## ScAuAg in I4mm, +1% uniaxial strain along [110]
r2SCAN+SOC results
density of states within about 0.2 eV of the Fermi level: 0.353 states/eV per atom
mean Fermi velocity: 5.606 10⁵ m/s
energy relative to the unstrained cell: 1.012 meV/atom
uniaxial stress, positive in tension: 1.793 GPa

## NbTaWMo in Cmm2
r2SCAN results
phonon-limited resistivity at 300 K: 7.7 μΩ cm

## PbO in Pnma
rVV10 results
volume: 19.5 Å³/atom
lab value: PbO (P4/nmm): volume = 19.88 Å³/atom (300 K, diffraction)

## SrZnAsI in R-3m, fixed CaZnAsI cell
HSE06+D3 results
computed smallest direct gap: 1.511 eV

## SrCaAgBi in F-43m
PBEsol results
bulk modulus: 39 GPa

## Ba2MgZnAl in Cm
SOGGA results
volume: 30.1 Å³/atom

## Ba2HfO4 in I4/mmm
evGW@r2SCAN results
computed band gap: 5.18 eV

## CdHg2ZnTe4 in Cm
PBEsol results
computed band gap: 0.00 eV

## KLaO2 in P63/mmc
MACE-MPA-0 (machine-learned potential) results
bulk modulus: 63 GPa

## stannite Cu2ZnSiTe4, at a pressure of 6 GPa
evGW0@r2SCAN results
computed band gap: 1.05 eV
lab value: Cu2ZnSiTe4 (stannite, I-42m) at ambient pressure: band gap = 1.47 eV (300 K, direct)

## CdHgBe2Te4 in P3m1
evGW0@PBEsol results
computed band gap: 1.33 eV

## TaGaCo2 in I4/mmm
PBEsol results
computed band gap: 0.00 eV